compound	space group	theory	average volume per atom [Å³/atom]	lab value
antifluorite Mg2Si	-	revPBE+D3	20.2	volume = 21.22 Å³/atom (diffraction)
sursassite Mn2Al3Si3O11(OH)3	-	r2SCAN+U	9.1	volume = 9.33 Å³/atom (diffraction)
magnesite (MgCO3)	R-3c	RPBE	10.1	volume = 9.32 Å³/atom (diffraction)
Ni2In-type MnPtGa	-	MS2	14.7	volume = 15.08 Å³/atom (diffraction)
tetragonal CsO2	I4/mmm	revTPSS	25.1	volume = 24.55 Å³/atom (diffraction)
cotunnite-type BaH2	-	r2SCAN+rVV10	18.1	volume = 18.54 Å³/atom (diffraction)
CrB-type ScSi	-	vdW-DF3-opt2	17.8	-
K2AgVS4	Fddd	BEEF-vdW	27.9	volume = 26.18 Å³/atom (diffraction)
Bi2Ga4O9	Pbam	r²SCAN	13.0	volume = 11.52 Å³/atom (293 K, diffraction)
half-Heusler HfCoSb	-	AM05	17.9	-
TlGaTe2	I4/mcm	vdW-DF-cx	29.8	volume = 30.48 Å³/atom (diffraction)
Ca2N	R-3m	vdW-DF2	24.4	volume = 24.02 Å³/atom (298 K, diffraction)
diaspore (AlO(OH))	Pnma	BLYP	7.8	volume = 7.37 Å³/atom (diffraction)
tetragonal scheelite BiVO4	-	BEEF-vdW	13.3	BiVO4 (Pbcn): volume = 13.51 Å³/atom (diffraction)
ErBiW2O9	Pnma	PBE+D3	13.7	volume = 13.79 Å³/atom (293 K, diffraction)
SmRh2	Fd-3m	MACE-MPA-0 (a learned potential that was trained on PBE), at its own relaxed structure and not DFT's	18.6	volume = 17.86 Å³/atom (diffraction)
omeiite (OsAs2)	-	OFR2	16.9	volume = 16.66 Å³/atom (298 K, diffraction)
CrAs	Pnma	HSE06	17.0	volume = 15.57 Å³/atom (diffraction)
Nd3Te4	I-43d	vdW-DF3-opt2	30.2	volume = 29.95 Å³/atom (diffraction)
NbI5	P-1	revTPSS	41.6	volume = 37.95 Å³/atom (diffraction)
B2 ScIr	-	rev-vdW-DF2	16.5	volume = 16.48 Å³/atom (diffraction)
Ba3Tb2P4S16	Pbcn	SCAN	25.2	volume = 24.74 Å³/atom (293 K, diffraction)
1T-VSe2	P-3m1	PBEsol	19.1	-
vaesite (NiS2)	-	r²SCAN	15.4	volume = 15.33 Å³/atom (diffraction)